First-principles data

crystal & symmetry & system & functional & V/N [A^3/atom] & experiment \\
\hline
Pt$_{2}$Si$_{3}$ & P6$_{3}$/mmc & (0001) plane strained biaxially by +1.6% & PET-MAD-S 1.6 (machine-learned potential) & 16.3 & - \\
ordered CdS$_{0.5}$Te$_{0.5}$ & P$\bar{4}$m2 & (110) plane strained biaxially by +1% & Stillinger-Weber (force field) & 29.4 & - \\
InBNSb & Cm & - & rVV10 & 18.8 & - \\
rutile (titanium(IV) oxide) & - & (100) plane strained biaxially by +3% & PBE & 10.9 & unstrained TiO2 (P42/mnm): volume 10.39 Å³/atom (300 K, diffraction) \\